Calculated properties

When alumina (R3m) is calculated with DFT (LDA), the calculated minimum direct band gap is 4.205 eV. In the lab, Al2O3 (α (corundum), R-3c) shows a band gap of 9.0 eV (approximate value).
When Pb4SnSe4Te (R3m) is calculated with DFT-HSE06, the calculated minimum direct band gap is 0.558 eV. When Pb4SnSe4Te (alloy, Fm-3m) is measured, the band gap is 0.14 eV (300 K, handbook value).
When zinc blende mercury sulfide (110) (12.5 Å film) is calculated with DFT-HSE06, the calculated minimum direct band gap is 1.248 eV. As measured, HgS (F-43m) has an optical gap of 0.54 eV (film, absorption edge from transmission and reflection).
We ran DFT-PBEsol on an atomically thin sheet of 1T-tin disulfide (2 layers) and found that its calculated minimum direct band gap is 1.655 eV. As measured, bulk SnS2 (CdI2 type, P-3m1) has a smallest direct gap of 2.88 eV (single crystal, forbidden direct transitions, optical absorption).
We ran LDA+SOC on an atomically thin sheet of SnSSe (P63mc) (3 layers) and found that its calculated minimum direct band gap is 0.725 eV.
When CuPt-ordered In0.5Ga0.5As (11-20) (R3m) (8.3 Å film) is calculated with DFT-HSE06, the calculated minimum direct band gap is 1.730 eV. As measured, bulk In0.5Ga0.5As (alloy, F-43m) has a band gap of 0.75 eV.
When the (010) surface of Ta2O5 (Pmmn) (6.6 Å film) is calculated with DFT-PBE, the calculated minimum direct band gap is 2.918 eV. Experiment gives bulk Ta2O5 (Amm2) a band gap of 4.0 eV (powder, diffuse reflectance).
We ran DFT-HSE06 on the (001) surface of rock-salt SnSe (Fm-3m) (17.8 Å film) and found that its calculated minimum direct band gap is 0.368 eV. Experimentally, bulk SnSe (orthorhombic layered, Pnma) has a smallest direct gap of 1.06 eV (single crystal, 300 K, spectroscopic ellipsometry).
We ran GLLB-SC on the (11-20) surface of wurtzite AlAs (P63mc) (8.0 Å film) and found that its calculated minimum direct band gap is 2.980 eV. Experiment gives bulk AlAs (zincblende, F-43m) a smallest direct gap of 3.03 eV (300 K, excitonic gap, photoluminescence).
We ran r²SCAN+D3(BJ) on a sheet of Cu2TeS2Se2 (Fmm2) (1 layer) and found that its calculated minimum direct band gap is 0.349 eV.
When the (001) surface of strontianite (SrCO3) (Pnma) (4.2 Å film) is calculated with PBEsol+D3(BJ) (remark: doubtful), the calculated minimum direct band gap is 4.510 eV.
When Hf2N2O (I4/mmm) is calculated with HSE06@PBE, the calculated minimum direct band gap is 3.482 eV.
When ordered CdS0.2Te0.8 (11-20) (R3m) (6.9 Å film) is calculated with DFT-PBE, the calculated minimum direct band gap is 1.463 eV.
When 2H-copper aluminum oxide is calculated with DFT-PBEsol, the calculated minimum direct band gap is 2.453 eV.
We ran HSE06@PBE on CdPb3O4 (P4mm) and found that its calculated minimum direct band gap is 2.562 eV.
When rock salt rubidium fluoride (001) (11.5 Å film) is calculated with HSE06@PBE, the calculated minimum direct band gap is 6.769 eV. In experiments on bulk RbF (rock salt, Fm-3m), the band gap is 10.3 eV (mostly low-temperature values).
We ran PBE0@PBE on an atomically thin sheet of ordered Sn0.5Ge0.5S (Pmc21) (1 layer) and found that its calculated minimum direct band gap is 3.016 eV.
We ran DFT-PBEsol on wurtzite gallium phosphide (11-20) (P63mc) (7.8 Å film) and found that its calculated minimum direct band gap is 1.849 eV. In experiments on GaP (P63mc), the band gap is 2.19 eV (nanostructure, film, 10 K, photoluminescence excitation).
We ran DFT-r2SCAN on a (110) film of SrTe (about 9 Å thick, with Pb for the outermost Sr) and found that its calculated minimum direct band gap is 1.236 eV.
When TiSiC2 (11-20) (P3m1) (4.9 Å film) is calculated with HSEsol, the calculated minimum direct band gap is 1.282 eV.
When silver chloride (10-10) (P63mc) (10.9 Å film) is calculated with HSE06@PBE, the calculated minimum direct band gap is 2.761 eV. In experiments on bulk AgCl (phase not stated), the smallest direct gap is 5.46 eV (4.2 K, exciton peak plus binding energy, optical absorption).
We ran DFT-HSE06 on a sheet of Sn2SSe3 (Pm) (2 layers) and found that its calculated minimum direct band gap is 1.517 eV.
We ran HSE06@PBE on ordered Ba3Si0.5Ge0.5I2 (010) (Fdd2) (7.1 Å film) and found that its calculated minimum direct band gap is 0.992 eV.
When HfSSe (P21/m) is calculated with HSE06@PBE, the calculated minimum direct band gap is 1.716 eV.